DFT results

Sc3C2 (P-3m1)
functional: DFT (PBEsol)
DOS within ~0.2 eV of E_F: 0.488 states/eV per atom
modulus of rigidity (Hill average): 37.65 GPa
Young's modulus (Voigt–Reuss–Hill average): 96.15 GPa
C11: 214.2 GPa
C12: 60.99 GPa
C13: 21.47 GPa

LuCo (R-3m)
functional: PET-OMat-S (machine-learned potential)
mean atomic volume: 18 Å³/atom

Al3Co2W3 (P-62m), constrained to the Ti3Co2Al3 lattice
functional: hybrid DFT (HSE06)
computed band-gap energy: 0.0 eV

CdCsKPb (Ama2)
functional: TASK
electron effective mass m*: 0.59 m₀

Al3As3Ga5N5 (Pm)
functional: DFT (r2SCAN)
volumetric mass density: 4.881 g/cc
mean nearest-neighbour (NN) spacing: 1.943 Å
cell parameter a: 7.225 Å
unit-cell parameter b: 3.446 Å
unit cell dimension c: 9.900 Å
conventional unit cell angle β: 91.61 deg

AsBiK6 (P-6m2)
functional: hybrid DFT (HSE06)
formation enthalpy: -0.4 eV/atom

HgPbTe2 (Amm2)
functional: MS-PBEl
DOS within ~0.2 eV of E_F: 0.569 states/eV per atom

AsS3Sn (R-3)
functional: hybrid DFT (HSE06)
computed E_g^dir: 1.596 eV

IrNi3Cu4 (Cmm2)
functional: r2SCAN+rVV10
DOS within ~0.2 eV of E_F: 0.784 states/eV per atom
spin polarization around the Fermi energy: -47.97 %
highest spin moment of any atom: 0.612 μ_B

HgPb3Te4 (P1), 46% unlike-species pairs, P1 ordering
functional: ωB97X
remark: doubtful: it includes the strain energy of another functional's geometry
energy relative to the ordered C2/m structure: -40.05 meV/atom

HgO6Zn5 (C2/m)
functional: DFT (r2SCAN)
mean bond length between the Zn site and its 6 nearest neighbours: 2.171 Å

MoTe8VW2 (P3m1), -0.75% biaxial strain parallel to (0001)
functional: r2SCAN+rVV10
strain component in the direction normal to (0001): 0.397 %

cristobalite-type germania (P41212), +0.8% biaxial strain parallel to (100)
functional: hybrid DFT (HSE06)
computed band-gap energy: 5.5 eV
lab value: unstrained GeO2 (rutile, P42/mnm): band gap = 4.68 eV (10 K, optical absorption)

Ga2Al2AsSb3 (Fmm2), Aem2 order
functional: hybrid DFT (HSE06)
energy relative to the ordered Pmm2 structure: -2.988 meV/atom

Ru6Rh6CuNi3 (Fmm2)
functional: SevenNet-l3i5 (machine-learned potential)
frequency of the lowest Γ-point optical mode (negative values denote imaginary frequencies): 82.07 cm-1

Ti2N2S (Cmc21), +1% uniaxial strain along [001]
functional: DFT (PBEsol)
total energy per atom referenced to zero strain: 0.398 meV/atom
longitudinal stress in uniaxial tension (+) or compression (−): 0.732 GPa